DFT results

tetragonal La2Hf2O5Se2 (space group I4/mmm) by HISS+SOC => calculated smallest direct gap 2.969 eV
tetragonal Cs2IrFCl5 (space group I4mm), (100) facet, film thickness 3.6 Å by HSE06 => ionization energy 6.8 eV
monoclinic SnMoSe4 (space group Cm) by LDA => calculated band gap 0.0 eV
monoclinic HgZn7SeTe7 (space group Pm), neutral vacancy on the Te sublattice (site 2 of 7), supercell size: 32 atoms by rev-vdW-DF2 => calculated widest gap near the Fermi level 0.626 eV, calculated gap between filled and empty levels 0.626 eV
rutile lead(IV) oxide, Lu dopant on a Pb site, 25% Lu-doped by B3LYP => calculated widest gap near the Fermi level 0.535 eV, calculated gap between filled and empty levels 0.000 eV, net spin moment of the cell 1 μB, largest spin moment on one atom 0.224 μB; vs measured: undoped PbO2 (β, P42/mnm): optical gap = 1.7 eV
orthorhombic Sr4PdZn3 (space group Pmm2), neutral native Zn interstitial, supercell size: 32 atoms by r2SCAN => largest shift of a host atom 0.605 Å
monoclinic Ca2Co3O8 (space group C2/m), F dopant on an O site (site 1 of 3), sublattice concentration 1/16 by HSE06 => density of states within about 0.4 eV of the Fermi level 0.018 states/eV per atom, net spin moment of the cell 5 μB, largest spin moment on one atom 0.931 μB
monoclinic TaMoS3Te (space group Pm), Cl dopant on a S site (site 1 of 6), sublattice concentration 1/12 by r2SCAN => density of states within about 0.4 eV of the Fermi level 0.422 states/eV per atom
tetragonal uranium nitride chloride (UNCl) (space group P4/nmm) by OFR2 (remark: doubtful) => density of states within about 0.4 eV of the Fermi level 1.002 states/eV per atom, spin polarisation near the Fermi level 98.21 %
cubic Mn4CuS8 (space group F-43m), (001) facet, film thickness 9.2 Å by WC (remark: not the ground state) => magnetic moment 1.0 μB per atom
monoclinic CuAl2Se3I (space group Cm), (010) facet, film thickness 5.8 Å by PBEsol => surface energy 0.5 J/m²
Ta2Al3 (space group Fdd2), (100) surface, 4.6 Å film by r2SCAN => work function 4.6 eV
ScBiSb2Se6 (space group Cm), sheet, 1 layer by rVV10 => electron effective mass 0.21 electron masses
K2IBr3 (space group C2/m) by r2SCAN => highest zone-centre vibration of the computed cell 181.2 cm⁻¹
monoclinic HfGe3O8 (space group C2/m), In dopant on a Ge site (site 2 of 2), sublattice concentration 1/9 by HSE06 (remark: doubtful: a missing or small moment may come from starting with too little spin, or none) => calculated widest gap near the Fermi level 3.746 eV, calculated gap between filled and empty levels 0.000 eV
triclinic Pb3SnS4 (space group P-1), neutral Pb antisite on the Sn site, supercell size: 32 atoms by HSE06 => calculated widest gap near the Fermi level 0.568 eV, calculated gap between filled and empty levels 0.568 eV
Ta2RuCo2Ni3 (space group Amm2) by HSE06 => calculated band gap 0.0 eV
monoclinic Mo2SSe2Te (space group Cm) by r2SCAN+rVV10 => hole mass (harmonic mean over directions) 1.165 m_e
rhombohedral BaCu4As2 (space group R-3m), neutral vacancy on the Ba sublattice, supercell size: 28 atoms by r2SCAN => density of states within about 0.4 eV of the Fermi level 0.248 states/eV per atom
HfZrAg2, (110) film, about 7 Å thick, with Lu for the outermost Zr by HISS => density of states within about 0.2 eV of the Fermi level 0.658 states/eV per atom
monoclinic Mg2Cd2S3Se (space group Cm), neutral native Mg interstitial, pure-element reservoirs, 32-atom supercell by r2SCAN+rVV10 (remark: doubtful: it includes the strain energy of another functional's geometry) => formation energy 1.2 eV
ZrCuSiAs-type LaZnAsO, Cd dopant on a Zn site, sublattice concentration 1/8 by LDA (remark: doubtful: it includes the strain energy of another functional's geometry) => substitution energy 0.4 eV
rhombohedral SrNi4O8 (space group R-3m), Ir dopant on a Ni site (site 1 of 2), sublattice concentration 1/8 by BEEF-vdW => density of states within about 0.4 eV of the Fermi level 0.592 states/eV per atom, spin polarisation near the Fermi level 42.88 %, net spin moment of the cell 2.96 μB, largest spin moment on one atom 1.192 μB
orthorhombic ordered PbSe0.5Te0.5 (space group Pmmn), (100) facet, film thickness 13.3 Å by HSE06 => calculated band gap 1.1 eV; vs measured: bulk PbSe0.5Te0.5 (alloy, Fm-3m): band gap = 0.3 eV (300 K, optical gap)